| formula | space group | system | theory | remark | maximum zone-center phonon frequency (no LO-TO splitting) [cm^-1] | experiment |
|---|---|---|---|---|---|---|
| Hf2TaSe3Te3 | No. 156 | -1.5% biaxial strain in the (0001) plane | rVV10 | without LO-TO splitting | 220 | - |
| M'-type YTaO4 | - | +4.5% shear strain between [010] and [100] | PET-MAD-S 1.6 (machine-learned potential) | without LO-TO splitting | 803 | unstrained YTaO4 (M' (modified monoclinic), P2/c): highest zone-centre phonon 818 cm⁻¹ (powder, Raman-active modes only, Raman spectroscopy) |
| o-HfO2 | No. 29 | +2.4% shear strain between [100] and [010] | PBEsol | without LO-TO splitting | 727 | unstrained HfO2 (P21/c): highest zone-centre phonon 773 cm⁻¹ (Raman scattering) |
| CaMgPH | R-3m | +2% biaxial strain in the (11-20) plane | HSE03 | without LO-TO splitting | 1146 | - |
| LaGaAl | No. 194 | - | r²SCAN | without LO-TO splitting | 333 | - |
| HgInAt4 | No. 82 | - | PBEsol | without LO-TO splitting | 112 | - |
| Cr3Si | Pm-3n | - | HSE06 | without LO-TO splitting | 440 | - |
| CaNiCN | No. 129 | - | MACE-MPA-0 (machine-learned potential) | without LO-TO splitting | 1327 | - |
| InGa3Al2P6 | No. 8 | - | PBEsol | without LO-TO splitting | 440 | - |
| ScZrN2 | No. 123 | - | HSE06 | without LO-TO splitting | 523 | - |
| ScRhPd2 | No. 123 | - | LDA | without LO-TO splitting | 241 | - |
| TaWGeSi3 | No. 99 | -0.8% biaxial strain in the (100) plane | r²SCAN | without LO-TO splitting | 397 | - |
| Tl3ClBr2 | No. 164 | - | PBEsol | without LO-TO splitting | 135 | - |
| Mg2CuSn | No. 216 | on the lattice of Li2CuSn | PBEsol | without LO-TO splitting | 349 | - |
| Zr2Sn | No. 140 | - | LDA | without LO-TO splitting | 259 | - |
| LaZnIn2 | No. 123 | - | PBEsol | without LO-TO splitting | 154 | - |
| LaAgOSe | No. 129 | - | PBEsol | without LO-TO splitting | 427 | - |
| InCu4Sn | No. 216 | - | HSEsol | without LO-TO splitting | 282 | - |
| Ti5TaAl2C4 | P-3m1 | - | MACE-MPA-0 (machine-learned potential) | without LO-TO splitting | 657 | - |
| ScTiMn4 | No. 216 | -3% biaxial strain in the (111) plane | PBEsol | without LO-TO splitting | 396 | - |
| 1T-VSe2 | - | -1% uniaxial strain along [0001] | r²SCAN+D3(BJ) | without LO-TO splitting | 316 | - |
| IBr | No. 63 | on the lattice of ICl | r²SCAN+D3(BJ) | without LO-TO splitting | 192 | - |
| Pb2Hg2SeTe3 | No. 166 | - | MACE-MPA-0 (machine-learned potential) | without LO-TO splitting | 114 | - |
| RuAsTe | P21/c | - | HSE06 | without LO-TO splitting | 312 | - |